{"compound": "CdZn3S3Te", "space_group": "Cm", "system": "+1.5% uniaxial strain along [100]", "method": "revPBE0", "remark": "without LO-TO splitting", "highest optical phonon frequency at Γ [cm⁻¹]": 294}
{"compound": "CaTlO6Br", "space_group": "P312", "system": "on the lattice of CaTlO6I", "method": "GGA-PBEsol", "remark": "without LO-TO splitting", "highest optical phonon frequency at Γ [cm⁻¹]": 601}
{"compound": "rhombohedral LaPdAu2", "space_group": "No. 160", "method": "HSE06 hybrid DFT", "remark": "without LO-TO splitting", "highest optical phonon frequency at Γ [cm⁻¹]": 155}
{"compound": "trigonal ordered Ga0.25Al0.75As0.75Sb0.25", "space_group": "No. 156", "system": "biaxially strained by +2.4% in the (0001) plane", "method": "HSE06 hybrid DFT", "remark": "without LO-TO splitting", "highest optical phonon frequency at Γ [cm⁻¹]": 368}
{"compound": "tetragonal Ti3HfCN3", "space_group": "No. 123", "method": "SevenNet-l3i5 (machine-learned potential)", "remark": "without LO-TO splitting", "highest optical phonon frequency at Γ [cm⁻¹]": 700}
{"compound": "Ta2AlC MAX phase", "method": "r2SCAN meta-GGA", "remark": "without LO-TO splitting", "highest optical phonon frequency at Γ [cm⁻¹]": 667}
{"compound": "hexagonal Ba2SrCl6", "space_group": "No. 189", "system": "+4.5% shear, axes [1-100] and [0001]", "method": "r2SCAN meta-GGA", "remark": "without LO-TO splitting", "highest optical phonon frequency at Γ [cm⁻¹]": 229}
{"compound": "rhombohedral ordered In0.4Al0.6As0.4Sb0.6", "space_group": "No. 160", "method": "r2SCAN meta-GGA", "remark": "without LO-TO splitting", "highest optical phonon frequency at Γ [cm⁻¹]": 359}
{"compound": "SnZrSiGeO7", "space_group": "P1", "method": "r2SCAN meta-GGA", "remark": "without LO-TO splitting", "highest optical phonon frequency at Γ [cm⁻¹]": 956}
{"compound": "trigonal Hf2ZrSnSe8", "space_group": "No. 156", "system": "+2.4% shear, axes [11-20] and [0001]", "method": "r2SCAN+D3(BJ)", "remark": "without LO-TO splitting", "highest optical phonon frequency at Γ [cm⁻¹]": 267}
{"compound": "MoAl3", "space_group": "P63/mmc", "method": "EAM (force field)", "remark": "without LO-TO splitting", "highest optical phonon frequency at Γ [cm⁻¹]": 289}
{"compound": "anatase TiO2", "system": "uniaxial strain ε = +1.5% along [100]", "method": "r2SCAN+D3(BJ)", "remark": "without LO-TO splitting", "highest optical phonon frequency at Γ [cm⁻¹]": 633, "expt.": "unstrained TiO2 (anatase, I41/amd): highest zone-centre phonon = 639 cm⁻¹ (powder, Raman)"}
{"compound": "AlP", "space_group": "P42/mnm", "system": "+3% biaxial strain in the (100) plane, other dimensions held", "method": "r2SCAN+D3(BJ)-ATM", "remark": "without LO-TO splitting", "highest optical phonon frequency at Γ [cm⁻¹]": 432}
{"compound": "orthorhombic YScN2", "space_group": "No. 59", "system": "biaxially strained by +1.5% in the (001) plane", "method": "r2SCAN meta-GGA", "remark": "without LO-TO splitting", "highest optical phonon frequency at Γ [cm⁻¹]": 581}
{"compound": "monoclinic ordered In0.25Al0.75P0.5Sb0.5", "space_group": "No. 8", "method": "SevenNet-0 (machine-learned potential)", "remark": "without LO-TO splitting", "highest optical phonon frequency at Γ [cm⁻¹]": 367}
{"compound": "tetragonal ZrNi2Si2", "space_group": "No. 139", "system": "biaxially strained by -2.25% in the (110) plane", "method": "GAM", "remark": "without LO-TO splitting", "highest optical phonon frequency at Γ [cm⁻¹]": 602}